- (0001) alpha-quartz GeO2 surface (space group P3221, #154), 9.4 Å film: PBE+D3(BJ) (remark: doubtful: it includes the strain energy of another functional's geometry) E_surf 1.27 J/m²
- NiCuSb2 (space group P-3m1, #164): r²SCAN density of electronic states g(E) within roughly 0.2 eV on either side of the Fermi level 0.357 states/eV per atom, mean Fermi speed 7.716 10⁵ m/s
- LiInSe2 (space group Pna21, #33): r2SCAN+rVV10 computed energy band gap 2.03 eV; vs experimental value: band gap 2.85 eV
- (10-11) Mo2N surface (space group R-3m, #166), 4.9 Å film: GGA-PBE density of electronic states g(E) within roughly 0.2 eV on either side of the Fermi level 0.680 states/eV per atom
- Si4C3Ge (space group Amm2, #38), P on the Ge site, 1 in 4: r²SCAN substitution energy -1.71 eV
- (0001) beta-Si3N4 surface, 7.3 Å film: WC VBM depth below vacuum 5.80 eV
- ordered GeTe0.75S0.25, two-dimensional crystal: SCAN (remark: doubtful: it includes the strain energy of another functional's geometry) E_form 0.01 eV per atom
- (110) MnCoPd2 surface (space group Pmmm, #47), 4.4 Å film: GGA-PBE E_surf 1.46 J/m²
- Hf2TiSe6 (space group R-3, #148), two-dimensional crystal, 2 layers: GGA-PBE (remark: doubtful) density of electronic states g(E) within roughly 0.2 eV on either side of the Fermi level 0.095 states/eV per atom
- SnPtS2Se2 (space group C2/m): GGA-PBE (remark: doubtful: the gap is so narrow that the bands may be inverted) hole effective mass (harmonic mean over directions) 0.360 m_e
- ordered Ge0.4Si0.6 (space group C2/m, #12), P on the Ge site (next to 3 Ge and 1 Si), 1 in 12: SevenNet-0 (machine-learned potential) substitution energy -0.11 eV
- Sr2NbTiO6 (space group P4/mmm, #123), neutral vacant O site (next to 2 Nb), 30-atom cell: LAK density of electronic states g(E) within roughly 0.4 eV on either side of the Fermi level 0.272 states/eV per atom
- Bi2InSbTe6 (space group Cm, #8): LDA (remark: doubtful: the gap is so narrow that the bands may be inverted) hole effective mass (harmonic mean over directions) 0.312 m_e
- 3R-MoS2 (space group R3m, #160), two-dimensional crystal, 2 layers: LDA hole effective mass (harmonic mean over directions) 0.978 m_e
- (0001) alpha-quartz SiO2 surface, 5.5 Å film: LDA VBM depth below vacuum 8.52 eV; vs experimental value: SiO2 (amorphous): ionisation energy 9.4 eV
- (010) orthorhombic NiGe surface, 5.1 Å film: GGA-PBEsol work function 4.56 eV
- Ni2Al5 (space group P63/mmc, #194): LDA density of electronic states g(E) within roughly 0.4 eV on either side of the Fermi level 0.347 states/eV per atom
- HfZrTiN3 (space group Imm2, #44), neutral Ti-on-Hf antisite defect, 30-atom cell: GGA-PBE mean outward relaxation of the nearest neighbours around the defect -0.019 angstrom, greatest distance moved by any host atom 0.076 angstrom
- SnSi3C2Ge2 (space group R3m, #160): GGA-PBE density of electronic states g(E) within roughly 0.4 eV on either side of the Fermi level 0.110 states/eV per atom
- BaAg2Ga (space group R-3m), (11-20) surface, 9.1 Å film: optB88-vdW computed energy band gap 0.00 eV
- wurtzite GaN (space group P63mc), (10-10) surface, 8.4 Å film: HSE06@PBE E_vac − E_CBM 3.87 eV; vs experimental value: electron affinity 4.06 eV ((10-10) face, scanning tunnelling spectroscopy in vacuum)
- ZrWN2 (space group P-6m2, #187), neutral vacant N site (next to 2 W and 3 Zr), 32-atom cell: r²SCAN density of electronic states g(E) within roughly 0.4 eV on either side of the Fermi level 0.356 states/eV per atom
- Re2MoO9 (space group Cmmm, #65): LDA density of electronic states g(E) within roughly 0.4 eV on either side of the Fermi level 0.303 states/eV per atom
- zinc-blende GaP (space group F-43m): GFN1-xTB (tight binding) bulk modulus K 69 GPa; vs experimental value: bulk modulus 88.7 GPa